| crystal | space group | system | method | result | expt. |
|---|---|---|---|---|---|
| rhombohedral GaAl4P2As3 | R3m, no. 160 | Ge incorporated on the Ga sublattice (Ge_Ga), 1 in 4 | r2SCAN | cell parameter a 3.963 Å; unit-cell edge length c 48.32 Å; average nearest-neighbor distance at the 4-coordinate dopant site 2.445 Å; relative change in volume per atom 0.081 % | - |
| Yb2Ni12As7 | P-6 | - | r2SCAN | cell parameter a 9.311 Å; unit-cell edge length c 3.772 Å | - |
| hexagonal Nb3AsTe3 | P6_3/m, no. 176 | I incorporated on the Te sublattice (I_Te), 1 in 18 | r2SCAN | cell parameter a 10.48 Å; unit-cell edge length c 3.597 Å; average nearest-neighbor distance at the 4-coordinate dopant site 2.880 Å; relative change in volume per atom 0.079 % | - |
| tetragonal cobalt nickel silicide Co4NiSi10 | I4/mmm, no. 139 | - | PBEsol | cell parameter a 3.762 Å; unit-cell edge length c 26.60 Å | - |
| Y2HfAs3 | C2/m | - | r2SCAN | cell parameter a 6.919 Å; unit-cell edge length b 3.995 Å; unit-cell edge length c 9.851 Å; ρ_calc 7.087 g cm⁻³; mean nearest-neighbor separation 2.805 Å; mean interatomic distance between arsenic and its 6 nearest neighbouring atoms 2.833 Å | - |
| tetragonal ordered La3In0.75Al0.25 | P4/mmm, no. 123 | - | r2SCAN | cell parameter a 5.046 Å; unit-cell edge length c 20.26 Å | - |
| rhombohedral lithium tantalum oxide Li7TaO6 | R3, no. 146 | - | HSE06 | cell parameter a 5.512 Å; unit-cell edge length c 14.57 Å | - |
| orthorhombic lead(IV) oxide | Pnnm, no. 58 | S incorporated on the O sublattice (S_O), 1 in 16 | PBEsol | cell parameter a 5.017 Å; unit-cell edge length b 5.127 Å; unit-cell edge length c 3.435 Å; average nearest-neighbor distance at the 3-coordinate dopant site 2.532 Å; relative change in volume per atom 3.807 % | - |
| WC-type ruthenium monoboride | - | Ag incorporated on the Ru sublattice (Ag_Ru), 1 in 18 | r2SCAN | cell parameter a 2.884 Å; unit-cell edge length c 2.829 Å; average nearest-neighbor distance at the 6-coordinate dopant site 2.310 Å; relative change in volume per atom 1.341 % | - |
| tetragonal cobalt silicide Co3Si | I4/mcm, no. 140 | Zn incorporated on the Si sublattice (Zn_Si), 1 in 8 | PBEsol | cell parameter a 4.800 Å; unit-cell edge length c 7.247 Å; average nearest-neighbor distance at the 8-coordinate dopant site 2.401 Å; relative change in volume per atom 1.536 % | - |
| monoclinic ordered Sc0.5Ga0.5N | Cm, no. 8 | - | r2SCAN | cell parameter a 11.40 Å; unit-cell edge length b 3.382 Å; unit-cell edge length c 6.081 Å | - |
| rhombohedral MgPd4Sn2 intermetallic | R-3m, no. 166 | Cu incorporated on the Pd sublattice (Cu_Pd) (5-fold site), 1 in 16 | r2SCAN | cell parameter a 4.456 Å; unit-cell edge length c 21.87 Å; average nearest-neighbor distance at the 5-coordinate dopant site 2.688 Å; relative change in volume per atom -0.299 % | - |
| Si2N2O | Cmc21 | Pt substituting for Si, 1 in 16 | HSE06 | cell parameter a 8.938 Å; unit-cell edge length b 5.519 Å; unit-cell edge length c 4.871 Å; average nearest-neighbor distance at the 4-coordinate dopant site 1.975 Å; relative change in volume per atom 0.881 % | - |
| ZnGa4As4S | R3m | - | r2SCAN | cell parameter a 3.978 Å; unit-cell edge length c 48.59 Å | - |
| tetragonal copper aluminum silicide Cu5Al2Si | I4/mmm, no. 139 | - | r2SCAN | cell parameter a 3.776 Å; unit-cell edge length c 13.89 Å; ρ_calc 6.707 g cm⁻³; mean nearest-neighbor separation 2.547 Å; separation of the closest pair of atoms 2.540 Å | - |
| tetragonal MoCo3 intermetallic | I4/mmm, no. 139 | Fe incorporated on the Co sublattice (Fe_Co) (site 1 of 2), 16.7% Fe | r2SCAN | cell parameter a 3.638 Å; unit-cell edge length c 7.031 Å; average nearest-neighbor distance at the 12-coordinate dopant site 2.548 Å; relative change in volume per atom 1.399 % | - |
| orthorhombic ordered NbAs0.375P0.625 | Pmm2, no. 25 | Ta incorporated on the Nb sublattice (Ta_Nb) (site 8 of 8), 6.25% Ta | r2SCAN | cell parameter a 3.376 Å; unit-cell edge length b 3.388 Å; unit-cell edge length c 23.16 Å; average nearest-neighbor distance at the 6-coordinate dopant site 2.599 Å; relative change in volume per atom -0.097 % | - |
| rhombohedral Ti4NbC3N2 | R-3m, no. 166 | Cr incorporated on the Ti sublattice (Cr_Ti) (site 1 of 2), 1 in 16 | r2SCAN | cell parameter a 3.053 Å; unit-cell edge length c 37.43 Å; average nearest-neighbor distance at the 6-coordinate dopant site 2.143 Å; relative change in volume per atom -0.375 % | - |
| monoclinic TaMo3Si2Ge6 | Pm, no. 6 | - | r2SCAN | cell parameter a 6.333 Å; unit-cell edge length b 3.420 Å; unit-cell edge length c 8.622 Å | - |
| InGaSSe | Pmn21 | - | PBEsol | cell parameter a 3.865 Å; unit-cell edge length b 4.501 Å; unit-cell edge length c 10.38 Å; ρ_calc 5.437 g cm⁻³; mean nearest-neighbor separation 2.455 Å; separation of the closest pair of atoms 2.411 Å | - |
| orthorhombic Ti3Ru intermetallic | Immm, no. 71 | - | r2SCAN | cell parameter a 3.099 Å; unit-cell edge length b 4.483 Å; unit-cell edge length c 9.024 Å; ρ_calc 6.480 g cm⁻³; mean nearest-neighbor separation 2.613 Å; separation of the closest pair of atoms 2.575 Å | - |
| trigonal ytterbium silicide Yb3Si5 | P31m, no. 157 | Zn incorporated on the Si sublattice (Zn_Si) (3-fold site), 1 in 15 | r2SCAN | cell parameter a 6.569 Å; unit-cell edge length c 4.189 Å; average nearest-neighbor distance at the 3-coordinate dopant site 2.437 Å; relative change in volume per atom -0.868 % | - |
| tetragonal CABB | I4/mmm, no. 139 | I incorporated on the Br sublattice (I_Br), 1 in 18 | r2SCAN | cell parameter a 8.072 Å; unit-cell edge length c 11.34 Å; average nearest-neighbor distance at the 2-coordinate dopant site 2.946 Å; relative change in volume per atom 1.363 % | - |
| shcherbinaite (vanadia) | - | - | HSE06+D3 | cell parameter a 3.539 Å; unit-cell edge length b 11.39 Å; unit-cell edge length c 4.497 Å; ρ_calc 3.330 g cm⁻³; mean nearest-neighbor separation 1.679 Å; mean interatomic distance between vanadium and its 5 nearest neighbouring atoms 1.814 Å | a = 3.571, b = 11.544, c = 4.383 Å (diffraction, on the paper's own axes), density = 3.36 g/cm³ (293 K) |